a (010)-oriented ordered In0.25Ga0.5Al0.25P surface (Cm, No. 8) (d_slab = 4.0 Å) was studied in PBE0@PBE, where its EA equals 3.07 eV. a (11-20)-oriented TlYS2 surface (R-3m, No. 166) (d_slab = 4.0 Å) was studied in GGA-PBEsol, where its ionisation energy equals 5.41 eV. Within r²SCAN, FeNiAl2 (Fm-3m, No. 225) (remark: doubtful) is found to have a V/N of 11.7 Å³ per atom. Within r²SCAN, substitutional tantalum on the hafnium site in C15 HfV2 (Fd-3m, No. 227) (sublattice concentration 1/8) is found to have a lattice parameter a of 7.271 Å, a ⟨dNN⟩ (dopant site, 16-fold coordination) of 2.997 Å and a relative change in volume per atom of -0.865 %. Experimentally, V2O3 (R-3c) has a = 4.952, c = 14.002 Å (diffraction) and a density of 5.0216 g/cm³ (karelianite, X-ray density). Within GGA-PBEsol, corundum V2O3 (R-3c, No. 167) is found to have a lattice parameter a of 4.776 Å, a cell length c of 14.24 Å, a ρ of 5.308 g cm⁻³, an avg. NN distance rNN of 1.948 Å and a shortest interatomic contact of 1.948 Å. In the lab, Fe (Im-3m) shows a saturation moment per atom of 2.22 μB (ground state). Within AM05, α-Fe is found to have a magnetic moment per atom of 2.16 μB per atom. a (010)-oriented FeCoB surface (Ima2, No. 46) (d_slab = 5.0 Å) was studied in GGA-PBEsol, where its density of electronic states g(E) within roughly 0.2 eV on either side of the Fermi level equals 0.915 states/eV per atom, its spin polarisation of the electronic states near the Fermi level equals -39.97 % and its maximum atom-resolved spin moment equals 2.560 μ_B. Within LDA, substitutional tin on the indium site in InBi (F-43m, No. 216) (sublattice concentration 1/16) is found to have a density of electronic states g(E) within roughly 0.4 eV on either side of the Fermi level of 0.158 states/eV per atom. Within RPBE, the (11-20) surface of NiAuSn2 (P-3m1) (10.4 Å film) is found to have an electron work function of 4.36 eV. C substituting for N (site 2 of 3) in HfZrTiN3 (C2) (1 in 15) was studied in GGA-PBEsol, where its density of electronic states g(E) within roughly 0.4 eV on either side of the Fermi level equals 0.374 states/eV per atom. Within PET-OMAD-S (machine-learned potential), a (11-20)-oriented SnSeTe surface (P3m1, No. 156) (d_slab = 6.2 Å) is found to have a surface energy σ of 0.40 J/m². Substitutional tellurium on the iodine site in K3ClI2 (P-3m1, No. 164) (sublattice concentration 1/8) was studied in r2SCAN+D3(BJ), where its total spin moment per cell equals 1 μ_B and its maximum atom-resolved spin moment equals 0.641 μ_B.